1. tetragonal PdSn2 (space group I41/acd): r2SCAN, corrected for spin-orbit coupling ΔEf -0.32 eV per atom; vs measured: formation enthalpy = -150 kJ/mol (at 300 K, by direct drop calorimetry)
2. Zn2P2S6 (space group C2/m): revPBE+D3 ΔEf -0.46 eV per atom
3. NaI (space group Fm-3m), on the r2SCAN+rVV10 structure: DFT (PBEsol) (remark: on the structure from r²SCAN+rVV10) high-frequency dielectric constant 3.48; vs measured: electronic permittivity = 2.96
4. monoclinic W10O29 (space group P2/m): r2SCAN+D4 a-axis lattice constant 12.051 angstrom, cell length b 3.773 angstrom, cell length c 23.663 angstrom, ∠(a, c) 94.39 °; vs measured: a = 12.08, b = 3.782, c = 23.62 Å (polycrystal, powder X-ray diffraction, on the paper's own axes)
5. rutile NiF2 (space group P42/mnm): BEEF-vdW ΔEf -1.86 eV per atom; vs measured: formation enthalpy = -652 kJ/mol, or -2.25 eV/atom (rutile)
6. trigonal TlAgSe2 (space group P-31m): PBE0 calculated bandgap energy 0.00 eV; vs measured: TlAgSe2 (phase not stated): band gap = 0.72 eV
7. hauerite (manganese disulfide) (space group Pa-3): revTPSS bulk modulus B 57 GPa; vs measured: bulk modulus = 65.9 GPa (pyrite, powder, 300 K, synchrotron XRD in diamond anvil cell)
8. cubic lithium fluoride (space group Fm-3m): HSE06+D3 calculated bandgap energy 12.08 eV; vs measured: band gap = 13.6 eV (direct)
9. orthorhombic CsCuZrS3 (space group Cmcm): PBE0 calculated bandgap energy 2.25 eV; vs measured: band gap = 1.42 eV (diffuse reflectance)
10. monoclinic Rb4Ge(P2S6)2 (space group C2/c): HSE06+D3 calculated bandgap energy 3.15 eV; vs measured: Rb4Ge(P2S6)2 (monoclinic): band gap = 3.0 eV
11. half-Heusler ErPdSb: B3LYP average volume per atom 24.1 Å³ per atom
12. cubic GdPd3 (space group Pm-3m): DFT (PBEsol) ΔEf -0.85 eV per atom; vs measured: formation enthalpy = -319 kJ/mol (powder, direct synthesis calorimetry)
13. orthorhombic cesium hydroxide (space group Cmc21): r2SCAN0 average volume per atom 18.3 Å³ per atom
14. monoclinic gold monoselenide (space group C2/m): MS2 ΔEf 0.00 eV per atom; vs measured: formation enthalpy = -1.9 kcal/mol (α, 298 K)
15. rhombohedral KBOC (space group R3m), at the r2SCAN geometry: HSE06 with spin-orbit coupling calculated Eg^dir 6.91 eV
16. monoclinic zirconium trisulfide (space group P21/m): MS2 (remark: without LO-TO splitting) ω_max(Γ) 525 cm^-1; vs measured: highest zone-centre phonon = 530 cm⁻¹ (ZrSe3 type, Ag mode, S-S pair stretch, Raman)